Benchmark for C12H14Cl4N2Pt (P-1)

Volume
- calculated, r2SCAN+rVV10: 10.76 Å³/atom
- experiment: 11.15 Å³/atom (173 K, diffraction)